Task: estimate the RPA on RPBE's orbitals, for r2SCAN's lowest face result for AlBe₄Cu (F4̄3m, cubic).
Answer: surface energy by the RPA 1.63 J/m²

Q: What does r2SCAN meta-GGA give for V2BC (Cmcm)?
A: The formation energy is -0.7 eV per atom.

Task: estimate the a learned potential, on slabs that it relaxed and DFT didn't result for LuAP (AlLuO₃).
Answer: mean surface energy of the equilibrium shape, from slabs that a learned potential relaxed and DFT didn't 1.93 J/m², share of the equilibrium shape on its main form of face, from slabs that a learned potential relaxed and DFT didn't 52 %, flatness of the equilibrium shape, from slabs that a learned potential relaxed and DFT didn't 1.04, elongation of the equilibrium shape, from slabs that a learned potential relaxed and DFT didn't 1.04 and sphericity of the equilibrium shape, from slabs that a learned potential relaxed and DFT didn't 0.938

Q: What does r2SCAN meta-GGA give for the (110) surface of CaNiAs (I41md) (no spin)?
A: The surface energy is 1.1 J/m².

Q: What does r2SCAN meta-GGA give for Cu₂SiSe₃ (Cc, monoclinic)?
A: The density is 5.26 g/cm³, the energy above competing phases is 18 meV/atom and the cohesive energy is 3.70 eV/atom.
Measurements on it find a density of 5.15 g/cm³ (β, monoclinic).

Q: What does r2SCAN+D4 give for ZrBr (R3̄m, rhombohedral)?
A: The calculated band gap is 0.0 eV.

Task: estimate the r2SCAN meta-GGA result for thiospinel Cr₂MgS₄.
Answer: largest atomic moment 2.80 μB, magnetisation 0.53 T and lead of parallel spins over the best other order 9 meV per magnetic atom

Task: estimate the DFT (PBEsol) result for NaTl-type LiZn (Fd-3m).
Answer: volume 14 Å³ per atom
Experiment gives it a volume of 15.14 Å³/atom (diffraction).

Task: estimate the r2SCAN meta-GGA result for FeB-type CuEu.
Answer: bulk modulus 38 GPa

Q: What does r2SCAN+U give for Ho₈Cr₇O₃₂S (I222, orthorhombic)?
A: The density is 5.98 g/cm³ and the energy above competing phases is 8 meV/atom.

Q: What does r2SCAN+rVV10 give for Cd₂Mg₆O (Fm3̄m, cubic)?
A: The volume is 18 Å³ per atom.

Task: estimate the r2SCAN meta-GGA result for AgBS₂ (I4̄2d, tetragonal).
Answer: density 4.70 g/cm³, energy above competing phases 44 meV/atom and cohesive energy 4.07 eV/atom

Q: What does r2SCAN meta-GGA give for rock-salt YBi (Fm-3m)?
A: The volume is 32 Å³ per atom.

Task: estimate the r2SCAN meta-GGA result for the (100) surface of cubic spinel Al₂ZnS₄.
Answer: surface energy 0.7 J/m²

Q: What does r2SCAN meta-GGA give for Ni₃Fe₂ (C2/m, monoclinic)?
A: The density is 8.62 g/cm³, the energy above competing phases is 41 meV/atom, the cohesive energy is 4.73 eV/atom and the states at Fermi level is 0.66 per eV per atom.

Q: What does r2SCAN meta-GGA give for the (110) surface of MoZrO₄ (P2/c, monoclinic)?
A: The surface energy is 1.2 J/m².